Formula	Symmetry	Case	measured	Theory	Remark	Cell volume per atom [Å³/atom]
HgCd3STe3	Amm2	-	-	MACE-MPA-0 (machine-learned potential)	-	34.3
Mo2 Si1	P-31m, #162	-	-	TM	-	17.4
AgAuCd2Ga2Te6	P1	-	-	PBEsol	doubtful: it relaxed to a cell whose proportions differ from the given one's by over 8%	31.2
Ta2PdSb3	P-4m2	-	-	PET-OMAD-S (machine-learned potential)	-	19.8
Ca1 Cu1 Ga2 Ge1	I4mm, #107	-	-	MACE-MPA-0 (machine-learned potential)	-	19.0
C6 Si2 V1 W3	P3m1, #156	-	-	WC	-	11.7
Ga2 Pd1 Pt1 Ti2	P-6m2, #187	under 12 GPa	-	r2SCAN	-	14.2
Cl6 In1 Li2 Na1	R3, #146	(10-10)-plane biaxial strain: -2.4%	-	PET-OMat-S (machine-learned potential)	-	22.3
Mn2Au3Cu	P4/mmm	-	-	HSEsol	doubtful: it relaxed to a cell whose proportions differ from the given one's by over 8%	15.8
MgCd3Se4	C2/m	-	-	HSE06	-	22.4
Cd1 F6 Na1 Rb1	P312, #149	-	-	r²SCAN+SOC	-	19.0
iron tetraphosphide	C2221, #20	-	volume = 14.13 Å³/atom (diffraction)	OFR2	-	14.0
platinum digermanide	Pnnm, #58	-	volume = 17.39 Å³/atom (diffraction)	r2SCAN	-	17.7
F1 H4 K5	C2/m, #12	-	-	r2SCAN	-	21.6
Ir1 Mg1 Sc1 Sn1	F-43m, #216	-	-	r2SCAN	-	17.7
magnesium sulphate	I-4, #82	+0.5% [001] uniaxial strain	unstrained MgSO4 (Pnma): volume = 11.30 Å³/atom (4 K, diffraction)	OFR2	-	16.1